Simulation summary

When tetragonal Zn₂MgSc₂ (P4/mbm, No. 127) is calculated with DFT-r2SCAN, the daylight through a 10 nm film is 31 %, the width of hyperbolic range is 0.00 eV and the mean interband ε2 from 800 to 2500 nm is 41.
When monoclinic MnCuLa₂O₆ (C2/m, No. 12) is calculated with r2SCAN+U, the formation energy is -2.71 eV per atom.
We ran r2SCAN+rVV10 on C6H9BrN2O6P2 (P-1) and found that its electron mass (along a) is 3.5 m_e.
We ran DFT-r2SCAN on LaMn2C3 (Cmcm) and found that its magnetic moment is 0.00 μB per atom.
We ran DFT-r2SCAN on tetragonal FeCuO (P4/nmm, No. 129) and found that its largest spin moment within a sphere is 3.49 μB.
We ran DFT-r2SCAN on Ba3YB9O18 (P63/m) and found that its distance to the next valence band is 0.00 eV.
When monoclinic W₂AgLaO₈ (C2/m, No. 12) is calculated with DFT-r2SCAN, the electron density of states mass is 3.3 m_e, the effective density of conduction states at 300 K is 1.5e+20 per cm³, the distance to the next conduction band is 0.31 eV, the hole mass is 4.2 m_e, the hole density of states mass is 8.1 m_e and the effective density of valence states at 300 K is 5.8e+20 per cm³.
We ran DFT-r2SCAN on trigonal Hf₂MgP₃ (P3̄m1, No. 164) and found that its states at the Fermi level per eV per atom of its element (Hf 5d) is 0.39 and its states at the Fermi level per eV per atom of its element (P 3p) is 0.098.
We ran DFT-r2SCAN on tetragonal ZnCoLa₂N (P4/mmm, No. 123) and found that its mean spins with what they induce (Co) is 1.6 μB.
We ran DFT-r2SCAN on monoclinic Nb₉O₂₅P (C2, No. 5) and found that its mean Bader basin volume (Nb) is 9.3 Å³, its mean Bader basin volume (P) is 2.7 Å³ and its mean Bader basin volume (O) is 14.9 Å³.
When orthorhombic Al₃Ir₂NiTi₂Zr (Amm2, No. 38) is calculated with DFT-r2SCAN, the volume is 15.4 Å³ per atom.
When cubic HgLu₂S₄ (Fd3̄m, No. 227) is calculated with r2SCAN shifted to the HSE06 gap, the refractive index at long wavelengths is 2.54, the electronic permittivity is 6.47, the refractive index at 589 nm is 2.64, the onset of direct absorption at 1 per μm is 1.25 eV, the computed onset above band gap is 0.03 eV and the onset of direct absorption at 10 per μm is 3.29 eV.
We ran DFT-r2SCAN on VW7 (P4/mmm) and found that its formation energy is -0.06 eV per atom.
When triclinic C₁₆H₂₀CoN₁₄ (P1̄, No. 2) is calculated with r2SCAN+rVV10, the electrons per atom (filled shells, Co 3d) is 7.3, the band centre from the valence band top (filled shells, Co 3d) is -1.91 eV, the electrons per atom (filled shells, C 2p) is 2.4, the band centre from the valence band top (filled shells, C 2p) is -6.05 eV, the electrons per atom (filled shells, N 2p) is 3.6 and the band centre from the valence band top (filled shells, N 2p) is -4.77 eV.
When rhombohedral Pt₂V₃Ta₃ (R32, No. 155) is calculated with DFT-r2SCAN, the states at the Fermi level is 0.77 per eV per atom.
We ran DFT-r2SCAN on tetragonal MgB₂O₇H₆ (P4₂/n, No. 86) and found that its volume is 7.3 Å³ per atom. Measurements on MgB2O7H6 (P42) find a volume of 7.42 Å³/atom (diffraction).
We ran r2SCAN+rVV10 on AcTeCl (Pnma) and found that its distance to the next valence band is 0.09 eV.
We ran DFT-r2SCAN on monoclinic Sn₂Au₂Pd₃ (C2/m, No. 12) and found that its states at Fermi level with spin-orbit coupling is 0.35 per eV per atom.
When monoclinic Ni₃Fe₇ (C2/m, No. 12) is calculated with DFT-r2SCAN, the magnetisation is 2.23 T and the spin polarisation at Fermi level is -60 %. As measured, Fe0.7Ni0.3 (alloy, fcc, Fm-3m) has a saturation moment per atom of 1.16 μB (powder, 5 K, 5 μm single-crystal particles, magnetization curve extrapolation).
When triclinic C₁₄H₂₀CoN₁₈S₂ (P1̄, No. 2) is calculated with r2SCAN+rVV10, the computed band gap is 1.39 eV.
When monoclinic CeCaI₄ (P2/m, No. 10) is calculated with r2SCAN+rVV10, the nearest neighbours (Ca–I) is 3.12 Å and the nearest neighbours (Ce–I) is 3.26 Å.
We ran r2SCAN+rVV10 on monoclinic CdMg₂Cl₆ (C2/m, No. 12) and found that its energy above hull is 7 meV/atom, its cohesive energy is 3.38 eV/atom and its density is 2.99 g/cm³.
We ran r2SCAN+rVV10 on BaAuSnTe3 (P21/m) and found that its states at Fermi level with spin-orbit coupling is 0.36 per eV per atom.
We ran r2SCAN+rVV10 on C17H12ClNO (P-1) and found that its electron effective mass is 11.00 electron masses.